Calculated properties

| crystal | space group | system | method | remark | ionization potential (IP) [eV] | lab value |
|---|---|---|---|---|---|---|
| orthorhombic Cd4HgSeTe4 | Imm2 | (100) facet, film thickness 6.8 Å | HSEsol | - | 5.78 | - |
| orthorhombic Sr3SeTe2 | Immm | (001) facet, film thickness 6.9 Å | DFT-HSE06 | - | 4.38 | - |
| Mg2Zn3S4Te | R3m | (11-20) surface, 3.9 Å film | HSE12+SOC | - | 6.56 | - |
| monoclinic magnesium zinc sulfide (MgZn3S4) | Cm | (010) facet, film thickness 7.7 Å | SG4 | - | 6.11 | - |
| orthorhombic barium calcium zinc arsenide (BaCaZnAs2) | Cmc21 | (110) facet, film thickness 12.5 Å | DFT-HSE06 | - | 3.13 | - |
| tetragonal B3N2P | I-4m2 | (100) facet, film thickness 6.9 Å | DFT-HSE06 | - | 5.05 | - |
| orthorhombic potassium thallium bromide (K2TlBr3) | Immm | (010) facet, film thickness 9.8 Å | DFT-PBEsol | - | 5.49 | - |
| monoclinic magnesium vanadium chloride (MgV2Cl6) | C2/m | sheet, thickness of 2 layers | HSE06+D3(BJ) | not the ground state | 6.42 | - |
| cubic zirconium sulfide (ZrS2) | Fd-3m | (001) facet, film thickness 7.7 Å | HISS | - | 6.73 | ZrS2 (P-3m1): ionisation energy 6.9 eV (single crystal, (001) face, photoemission threshold) |
| tetragonal rubidium lithium tungsten oxide (RbLiWO4) | I-4 | (100) facet, film thickness 14.4 Å | SG4 | - | 6.59 | - |
| rhombohedral MgPSe3 | R-3 | sheet, thickness of 2 layers | DFT (LDA) | - | 6.13 | - |
| rhombohedral KAcSeTe | R3m | (11-20) facet, film thickness 7.0 Å | SG4 | - | 3.95 | - |